tetragonal CClN (space group I4mm), at 1.5 GPa | BLYP+D3 | volume: 19.9 Å³ per atom [experiment: CClN (Pmmn) at ambient pressure: volume = 21.63 Å³/atom (diffraction)]
Sc3YN2 (space group P63/mmc) | PET-OMat-S (machine-learned potential) | bulk modulus: 89 GPa
trigonal Co$_{4}$Fe$_{3}$Pt$_{3}$ (space group P3m1) | vdW-DF2 | volume: 14.1 Å³ per atom
tetragonal CH$_{4}$N$_{2}$Se (space group P$\bar{4}$2$_{1}$m), +3% biaxial strain in the (001) plane | r2SCAN+D3(BJ) | volume: 14.5 Å³ per atom
Mg2HgZnTe4 (space group Pm) | MN12-SX | calculated band gap: 1.46 eV
cubic CoFeTaTi (space group F$\bar{4}$3m) | HSE06 hybrid DFT (remark: doubtful) | calculated band gap: 0.00 eV
monoclinic Ta$_{2}$O$_{5}$ (tantala) (space group C2/m), -1.2% uniaxial strain along [100] | DFT (PBEsol) | volume: 17.7 Å³ per atom [experiment: unstrained Ta2O5 (Pmmm): volume = 12.73 Å³/atom (diffraction)]
orthorhombic PbS (lead(II) sulfide) (space group Cmcm) | r2SCAN+rVV10 | hole mass (harmonic mean over directions): 0.226 m_e [experiment: PbS (halite, Fm-3m): hole mass = 0.1 m_e (density-of-states)]
monoclinic Mo$_{3}$Nb$_{7}$ (space group C2/m) | r2SCAN meta-GGA | density: 9.081 g/cm³ | mean distance to the nearest neighbour: 2.759 Å | lattice constant a: 13.39 Å | lattice constant b: 4.632 Å | lattice constant c: 5.581 Å | β of the conventional cell: 97.69 °
tetragonal ordered Zn$_{2}$S$_{0.5}$Se$_{0.5}$Po (space group I$\bar{4}$2m), +2% uniaxial strain along [110] | r2SCAN meta-GGA | calculated smallest direct gap: 0.507 eV
trigonal CuO$_{6}$SrTe (space group P$\bar{3}$1m) | PBEsol+D3(BJ) | density of states within about 0.4 eV of the Fermi level: 0.385 states/eV per atom | spin polarisation near the Fermi level: 21.08 % | largest spin moment on one atom: 0.157 μB
monoclinic C$_{2}$OTi$_{3}$ (space group C2/m) | MACE-MPA-0 (machine-learned potential) | bulk modulus: 251 GPa
tetragonal Ga$_{3}$SnSr$_{2}$Zn$_{4}$ (space group P$\bar{4}$m2), at 2 GPa | DFT (PBEsol) | volume: 20.0 Å³ per atom
orthorhombic ordered Sn$_{0.6}$Ge$_{0.4}$ (space group Imm2), -1% uniaxial strain along [001] | r2SCAN meta-GGA | density of states within about 0.2 eV of the Fermi level: 0.055 states/eV per atom | energy relative to the unstrained cell: 0.597 meV/atom | uniaxial stress, positive in tension: -0.581 GPa
cubic CaCl$_{6}$Si (space group Fm$\bar{3}$m) | HSE06 hybrid DFT | mean electron mass: 0.45 electron masses
orthorhombic C$_{2}$CuV$_{5}$ (space group Immm) | DFT (PBEsol) | energy of formation: -0.32 eV per atom
rhombohedral Cd$_{3}$O$_{6}$Y$_{2}$ (space group R3m) | HSE06 hybrid DFT | calculated band gap: 2.39 eV
monoclinic ordered Cs$_{0.5}$Rb$_{0.5}$IO$_{3}$ (space group Pm) | DD-RSH-CAM | calculated band gap: 5.90 eV
Na4UO5 (space group I4/m), +1.5% uniaxial strain along [001] | MGGAC | calculated band gap: 2.24 eV
orthorhombic Bi$_{2}$Ga$_{3}$InNP (space group Pmm2) | PET-OMAD-S (machine-learned potential) (remark: without LO-TO splitting) | top optical phonon: 493 cm⁻¹
hexagonal Ba$_{2}$BiLi$_{2}$Sb (space group P$\bar{6}$m2) | r2SCAN meta-GGA | mean electron mass: 0.37 electron masses
rhombohedral Ag$_{2}$Cl$_{6}$Ir (space group R$\bar{3}$) | rVV10 | calculated band gap: 0.00 eV
rhombohedral OTi$_{3}$ (space group R32) | GFN1-xTB (tight binding) | volume: 14.0 Å³ per atom [experiment: OTi3 (P-31c): volume = 13.72 Å³/atom (diffraction)]
tetragonal Fe$_{3}$RuZn$_{4}$ (space group P4/mmm), on the lattice of RuFe3Al4 | HSE06 hybrid DFT (remark: doubtful: the cell isn't fully relaxed) | calculated band gap: 0.00 eV